According to DFT-r2SCAN, C4CrSiTi2 in P3m1, no. 156 has a net magnetic moment μ of 0.25 μ_B/atom. According to MS0, CoPtRh2 in I-4m2, no. 119 (in the unit cell of RuRh2Pt) has a net magnetic moment μ of 0.69 μ_B/atom. At the DFT-r2SCAN level, RhSbV in F-43m, no. 216 shows a net magnetic moment μ of 0.33 μ_B/atom. At the BEEF-vdW level, BCo3Sc in Pm-3m, no. 221 shows a net magnetic moment μ of 0.20 μ_B/atom. At the DFT-PBEsol level, Ni2Pt in Cmcm, no. 63 shows a net magnetic moment μ of 0.58 μ_B/atom. According to optB86b-vdW+U, Br2ClFrMn in Cmcm, no. 63 (remark: not the ground state) has a net magnetic moment μ of 1.00 μ_B/atom. At the TASK level, CoFe2Ni in F222, no. 22 shows a net magnetic moment μ of 2.04 μ_B/atom. According to HSE03, MgO6Pb2Ru in C2/m, no. 12 has a net magnetic moment μ of 0.20 μ_B/atom. According to HSE12s, D019 Fe3Sn in P63/mmc (+2.4% biaxial strain in the (0001) plane) (remark: doubtful: the cells may be in different spin or electronic states, so their differences needn't come from the stated change) has a net magnetic moment μ of 2.38 μ_B/atom. In experiments on Fe3Sn (P63/mmc), the net moment is 1.7 μB/atom (at 2 K, by SQUID magnetometry, on a single crystal). At the r²SCAN+D3(BJ)-ATM level, TiAlO3 in R-3 shows a net magnetic moment μ of 0.20 μ_B/atom. According to r²SCAN+D3(BJ), NbReS3Se in P3m1, no. 156 has a net magnetic moment μ of 0.12 μ_B/atom. At the DFT (LDA) level, CuO3Si in Pmma, no. 51 (-1% (001) biaxial strain) (remark: not the ground state) shows a net magnetic moment μ of 0.20 μ_B/atom.